Computed values

- Cr4S3OBr4, atomically thin sheet, under an in-plane biaxial strain of +2%: PBEsol (remark: doubtful) E_vac − E_VBM 5.68 eV
- AlNiCo (P3m1, No. 156), ε_biax = -1.5% in the (10-10) plane: PBEsol magnetic moment per atom 0.32 μB/atom
- VNb3Ta2N6 (P3m1, No. 156): rSCAN V/N 10.5 Å³/atom
- Al2GaAs3 (Cmcm, No. 63), at a pressure of 6 GPa: PBE longest Ga–neighbour distance in the first coordination sphere 2.469 Å, volumetric change -8.308 %
- ZnHgCd2S4 (P3m1, No. 156), ε_biax = -0.8% in the (0001) plane: r²SCAN hole conductivity effective mass (directional harmonic mean) 0.353 m₀, strain energy 1.061 meV atom⁻¹, mean in-plane stress σ∥ (positive = tensile) -0.756 GPa
- AlNb6Sb (Pm-3, No. 200): PET-MAD-S 1.6 (machine-learned potential) V/N 18.1 Å³/atom
- Ti2Nb2Co5Ni (P4/mmm), -0.75% uniaxial strain along [110]: PBE lattice constant a 3.039 Å, unit cell dimension c 14.30 Å, density ρ 7.985 g/cm^3, average nearest-neighbor distance 2.544 Å, minimum first-shell distance around Nb 2.537 Å, longest Nb–neighbour distance in the first coordination sphere 2.695 Å
- PbSnSSe, atomically thin sheet: r²SCAN (remark: doubtful) CBM depth below vacuum 2.43 eV
- Co17FeNd2Si8 (Fmmm, No. 69): PBE V/N 12.2 Å³/atom
- Ru2TaTiSi4 (P2/m, No. 10): PET-OMat-S (machine-learned potential) incompressibility 174 GPa
- rhombohedral BiAlO3 (R3c), -0.75% biaxial strain in the (0001) plane: r²SCAN lattice constant a 5.329 Å, unit cell dimension c 13.36 Å, density ρ 8.610 g/cm^3, average nearest-neighbor distance 1.956 Å, minimum first-shell distance around Bi 2.310 Å, longest Bi–neighbour distance in the first coordination sphere 2.507 Å; vs experiment: unstrained BiAlO3 (R3c): a = 5.375, c = 13.391 Å (powder); unstrained BiAlO3 (perovskite, R3c): density 8.201 g/cm³ (from unit-cell volume)
- W5TaCN5 (P3m1, No. 156): PBEsol V/N 10.5 Å³/atom
- HfO2 (hafnia) (C2/m, No. 12): PBE V/N 14.7 Å³/atom; vs experiment: HfO2 (P21/c): volume 11.53 Å³/atom (diffraction)
- CoNi (P4/nmm): LDA DOS near EF (about ±0.2 eV) 1.302 states/eV per atom, spin polarization around the Fermi energy -71.15 %, maximum site-projected spin moment 1.575 μ_B; vs experiment: CoNi (alloy, Fm-3m): ordered moment 1.8 μB (for Co, neutron diffuse scattering)
- PtTiSi (Pnma, No. 62), with the lattice vectors of ZrPtSi: PET-MAD-S 1.6 (machine-learned potential) lowest optical phonon frequency at Γ (imaginary shown as negative) 55.40 1/cm
- CoRhAl2 (P4/mmm), at 12 GPa: LDA DOS near EF (about ±0.2 eV) 0.398 states/eV per atom, maximum site-projected spin moment 0.000 μ_B